DFT results

[DFT-r2SCAN] cubic perovskite sodium tantalum oxide, +1% (001) biaxial strain (remark: doubtful): hole effective mass (harmonic mean over directions) = 1.609 m0
[DFT-PBEsol] Sr₂PbNbO₆ in Fm3̄m: electronic DOS in a window of about ±0.2 eV centered on the Fermi energy = 0.184 states/eV per atom
[DFT-HSE06] Si₄C₃Ge in P6₃mc, uniaxially strained by -1.5% along [0001]: theoretical energy gap = 0.54 eV
[WC] tin(II) selenide (SnSe), nanosheet (remark: doubtful): conduction band minimum below the vacuum level = 3.46 eV
[PET-OMat-S (machine-learned potential)] W₂SSe₃ in P3m1 (remark: doubtful: it includes the strain energy of another functional's geometry): E_f = -0.59 eV per atom
[DFT-PBEsol] HfTiO4 in P21, -1.5% biaxial strain in the (001) plane: unit-cell edge length a = 4.859 Å, length of lattice vector b = 4.949 Å, cell parameter along the c axis = 5.163 Å, D_calc = 7.861 g/cc, nearest-neighbor distance averaged over all atoms = 1.971 Å, minimum first-shell coordination distance d_min of Hf = 2.005 Å [lab value: unstrained HfTiO4 (Pbcn): density 7.21 g/cm³]
[DFT-r2SCAN] ruthenium monosilicide (RuSi) in P2₁3, constrained to the CoSi lattice: nearest-neighbor distance averaged over all atoms = 2.271 Å, mean distance d_avg of the 13 nearest atoms from the Ru site = 2.508 Å
[HSE06@PBE] Ba₃ZrSn₂O₉ in Cmmm: theoretical direct band gap = 3.723 eV
[PBE+D3(BJ)] TiSnS₃Te in P3m1, -0.5% (0001) biaxial strain: volume = 22.3 A^3/atom
[MACE-MPA-0 (machine-learned potential)] β-HgS in F-43m (remark: without LO-TO splitting): highest Γ-point phonon frequency = 150 cm⁻¹ [lab value: HgS (F-43m): highest zone-centre phonon 177 cm⁻¹ (film, optical spectra)]
[PET-MAD-S 1.6 (machine-learned potential)] Mo3TaS8 in P-6m2 (remark: doubtful: it includes the strain energy of another functional's geometry): E_f = -1.04 eV per atom
[GFN1-xTB (tight binding)] Ge₁₁Si in P3m1: B0 = 69 GPa
[WC] GeSnSe₄, nanosheet: IP = 5.73 eV
[WC] Al2TaNbO8 in Cm, +0.75% biaxial strain in the (001) plane: theoretical direct band gap = 3.723 eV
[DFT-PBEsol] NaLiS₂ in P6₃/mmc (remark: doubtful): conduction-band effective mass = 0.91 m0
[DFT-PBE] ReSSe in R3m, constrained to the WSSe lattice: electronic DOS in a window of about ±0.2 eV centered on the Fermi energy = 0.916 states/eV per atom, Fermi velocity averaged over the Fermi surface = 2.564 10⁵ m/s